Calculated properties

- Pb5S2Se3 [Immm, No. 71]: DFT (LDA) calculated largest energy gap near the Fermi level 0.234 eV, calculated E_LUMO − E_HOMO 0.234 eV
- HfTiPtS6 [P3m1, No. 156], neutral Hf-on-Pt antisite (Hf_Pt), supercell of 36 atoms: HSE06+D3 calculated largest energy gap near the Fermi level 1.091 eV, calculated E_LUMO − E_HOMO 1.091 eV
- SnAs, P substituting for As in a sheet, 1 in 18: DFT (PBEsol) calculated largest energy gap near the Fermi level 1.286 eV, calculated E_LUMO − E_HOMO 1.286 eV
- BaPb2S3 [P-3m1, No. 164]: DSH calculated largest energy gap near the Fermi level 1.937 eV, calculated E_LUMO − E_HOMO 1.937 eV
- stannite Cu2CdGeSe4: hybrid DFT (HSE06) calculated largest energy gap near the Fermi level 0.864 eV, calculated E_LUMO − E_HOMO 0.864 eV; vs lab value: band gap = 1.29 eV (300 K)
- Ba2Lu2O5 [Ima2, No. 46]: hybrid DFT (HSE06) calculated largest energy gap near the Fermi level 3.805 eV, calculated E_LUMO − E_HOMO 3.805 eV
- HgZn2SeTe2 [P3m1, No. 156], Zn-site Cd (Cd_Zn) (site 2 of 4), 1-in-12 replacement: HISS calculated largest energy gap near the Fermi level 0.766 eV, calculated E_LUMO − E_HOMO 0.766 eV
- double perovskite Ca2OsInO6, neutral O vacancy (V_O) (next to 1 Ca, 1 In and 1 Os), supercell of 40 atoms: hybrid DFT (HSE06) (remark: not the ground state) calculated largest energy gap near the Fermi level 1.964 eV, calculated E_LUMO − E_HOMO 1.964 eV, total magnetic moment per cell 12 Bohr magnetons, maximum local spin moment 1.696 Bohr magnetons
- Cd2HgSTe2 [I-4m2], Br substituting for S, 1 in 5: r2SCAN+D4 calculated largest energy gap near the Fermi level 0.404 eV, calculated E_LUMO − E_HOMO 0.000 eV
- Mg2Zn6S7Se [P3m1, No. 156], S-site Te (Te_S) (site 4 of 7), 1-in-21 replacement: hybrid DFT (HSE06) calculated largest energy gap near the Fermi level 2.756 eV, calculated E_LUMO − E_HOMO 2.756 eV
- GeSe2 [I-42d]: GW (G0W0@PBEsol) calculated largest energy gap near the Fermi level 2.431 eV, calculated E_LUMO − E_HOMO 2.431 eV; vs lab value: GeSe2 (amorphous, glass): optical gap = 2.24 eV (approximate)
- ScAl3N4 [P3m1], Si substituting for Al (site 4 of 6), 1 in 18: hybrid DFT (HSE06) calculated largest energy gap near the Fermi level 3.408 eV, calculated E_LUMO − E_HOMO 0.000 eV, total magnetic moment per cell 1 Bohr magnetons, maximum local spin moment 0.125 Bohr magnetons
- Rb2CoI4 [P21/m, No. 11]: DFT (LDA) calculated largest energy gap near the Fermi level 0.392 eV, calculated E_LUMO − E_HOMO 0.392 eV
- Ga2Al3PAs4 [Imm2, No. 44], neutral Al-on-Ga antisite (Al_Ga) (next to 4 As), supercell of 30 atoms: DD-r2SCANH calculated largest energy gap near the Fermi level 2.288 eV, calculated E_LUMO − E_HOMO 2.288 eV
- Y5ScN6 [C2/m], In substituting for Y (site 3 of 3), 1 in 15: OFR2 calculated largest energy gap near the Fermi level 0.475 eV, calculated E_LUMO − E_HOMO 0.475 eV
- HfGeSiN4 [I212121]: optB86b-vdW calculated largest energy gap near the Fermi level 2.651 eV, calculated E_LUMO − E_HOMO 2.651 eV